Computed values

| crystal | space group | case | method | volume per atom [Å³/atom] | experiment |
|---|---|---|---|---|---|
| Ca₂AsI | R-3m | - | PET-OMAD-S (machine-learned potential) | 29.8 | volume 31.10 Å³/atom (diffraction) |
| GaBPSb | P3m1 | - | PBE | 19.8 | - |
| W | - | (001)-plane biaxial strain: -3% | r2SCAN | 15.3 | unstrained W (Im-3m): volume 15.85 Å³/atom (diffraction) |
| clausthalite (PbSe) | - | - | GFN1-xTB (tight binding) | 26.0 | volume 28.71 Å³/atom (diffraction) |
| galena (PbS) | Fm-3m | (001)-plane biaxial strain: +3% | r2SCAN | 28.1 | unstrained PbS (Fm-3m): volume 26.15 Å³/atom (diffraction) |
| InPd | P-6m2 | - | r2SCAN | 18.3 | - |
| K₂PdC₂ | P-3m1 | [0001] axis strained uniaxially by +1% | PET-OMAD-S (machine-learned potential) | 23.6 | - |
| ordered Sc₀.₅Ga₀.₅N | P3m1 | (0001)-plane biaxial strain: +3% | PBEsol | 12.9 | - |
| LiAu₂Al | Fm-3m | - | LDA | 14.6 | - |
| rutile SnO₂ | P4₂/mnm | (001)-plane biaxial strain: -3% | rigid-ion Morse (force field) | 11.5 | unstrained SnO2 (P42/mnm): volume 11.91 Å³/atom (diffraction) |
| rock salt CaTe | Fm-3m | (111)-plane biaxial strain: -3% | PET-OMAD-S (machine-learned potential) | 30.0 | unstrained CaTe (Fm-3m): volume 31.93 Å³/atom (diffraction) |
| CaGaN | P4/nmm | - | r2SCAN | 15.9 | volume 16.05 Å³/atom (diffraction) |
| K₂AgBiCl₆ | Fm-3m | - | CHGNet 0.3.0+D3(BJ) (machine-learned potential) | 30.1 | - |
| ordered Zn₀.₅Cd₀.₅CO₃ | R-3 | - | PBE | 10.9 | - |
| antifluorite Be₂C | - | [111] axis strained uniaxially by +1.6% | rSCAN | 6.8 | unstrained Be2C (Fm-3m): volume 6.77 Å³/atom (diffraction) |
| K₄ZnAs₂ | R-3m | - | LDA | 33.6 | volume 36.67 Å³/atom (293 K, diffraction) |
| zinc blende CdS | F-43m | 8 GPa | Stillinger-Weber (force field) | 22.2 | CdS (F-43m) at ambient pressure: volume 24.81 Å³/atom (diffraction) |
| zinc blende AlP | - | - | r2SCAN | 20.6 | - |
| zinc blende ZnS | - | - | BLYP | 21.2 | volume 19.84 Å³/atom (diffraction) |
| Cs₂SnBr₅Cl | I4mm | - | PET-OMat-S (machine-learned potential) | 39.1 | - |
| Heusler LiAg₂Sn | - | - | PBEsol | 17.5 | volume 17.90 Å³/atom (293 K, diffraction) |
| wurtzite MgSe | - | (0001)-plane biaxial strain: +1% | PBEsol | 26.4 | - |
| L12 Ni₃Si | - | [111] axis strained uniaxially by -1.6% | PBE | 10.7 | - |
| zinc-blende ZnSe | F-43m | - | PBEsol | 22.4 | volume 22.76 Å³/atom (diffraction) |
| C40 TaSi₂ | - | - | LDA | 14.0 | volume 14.47 Å³/atom (diffraction) |
| GaN | - | (0001)-plane biaxial strain: -0.75% | GFN1-xTB (tight binding) | 12.8 | unstrained GaN (P63mc): volume 11.52 Å³/atom (diffraction) |
| Ag | - | - | LDA | 16.0 | volume 17.05 Å³/atom (293 K, diffraction) |
| ScInAlN₃ | P3m1 | - | MACE-MPA-0 (machine-learned potential) | 11.0 | - |
| AlB₂P₂As | I-4m2 | - | PET-OMAD-S (machine-learned potential) | 14.9 | - |
| ScNi | Pm-3m | 12 GPa | r²SCAN+rVV10 | 14.2 | ScNi (Pm-3m) at ambient pressure: volume 15.94 Å³/atom (diffraction) |
| ZrPtGe | F-43m | - | SCAN | 19.1 | ZrPtGe (Pnma): volume 16.91 Å³/atom (295 K, diffraction) |
| NbV | Pm-3m | - | LDA | 14.9 | - |